DFT results

When TbCuGeH<sub>2</sub> (P6<sub>3</sub>/mmc, no. 194) is calculated with r2SCAN, the phonon-limited resistivity at 300 K along the best direction in r2SCAN is 15.52 μΩ cm, the ratio of the highest to the lowest resistivity by direction in r2SCAN is 1.03, the phonon-limited resistivity at 77 K by Ziman's formula in r2SCAN is 2.20 μΩ cm, the rise of the phonon-limited resistivity with temperature at 300 K in r2SCAN is 0.494 % per K, the Drude lifetime of the electrons at 300 K in r2SCAN is 45.4 fs and the plasma energy in r2SCAN is 2.62 eV.
When HgP<sub>2</sub> (Pna2<sub>1</sub>, no. 33) (temperature: 300) is calculated with r2SCAN+rVV10, the lattice thermal conductivity along c at 300 K by the Boltzmann equation in r2SCAN is 2.66 W/(m K).
We ran r2SCAN+rVV10 on ZnB2Se4(010) (Pc) and found that its surface energy is 0.44 J/m².
We ran r2SCAN+U on Ba<sub>7</sub>PbMn<sub>6</sub>O<sub>20</sub> (Cm, no. 8) and found that its shear modulus is 51 GPa and its Young's modulus is 131 GPa.
We ran HSE06+D3 on AlHfTe<sub>3</sub> (R-3, no. 148) and found that its energy of formation is -0.65 eV per atom.
We ran r2SCAN on the (01-18) Sc<sub>4</sub>SiBiTe<sub>2</sub> surface (R-3m, no. 166) and found that its surface energy is 0.56 J/m².
We ran r2SCAN+rVV10 on the (3 1 1) Sc<sub>2</sub>TcCo surface (Fm-3m, no. 225) and found that its work function is 3.44 eV.
We ran the Bethe-Salpeter equation for an X-ray absorption spectrum (on r2SCAN's bands) on XeF<sub>2</sub> (xenon(II) fluoride) (I4/mmm, no. 139) and found that its cross-section at the first peak of the F K edge by the Bethe-Salpeter equation is 2.65 Mb.
When spinel zinc iron oxide (Fd-3m, no. 227) is calculated with r2SCAN+U, with HSE06's ε∞, the static permittivity is 15.2. Experiment gives ZnFe2O4 (α) a static permittivity of 43.
When 3C-carborundum is calculated with r2SCANh, the volume is 10.3 Å³ per atom. Experimentally, it has a volume of 10.35 Å³/atom (diffraction).
When ordered Hg<sub>0.5</sub>Zn<sub>0.5</sub>O (I-4m2, no. 119) is calculated with r2SCAN+rVV10, the density is 7.72 g/cm³, the energy above competing phases is 144 meV/atom and the cohesive energy is 2.94 eV/atom.
When Rb2BaGeTe4 (P1) is calculated with r2SCAN+rVV10, the volume is 39.5 Å³ per atom.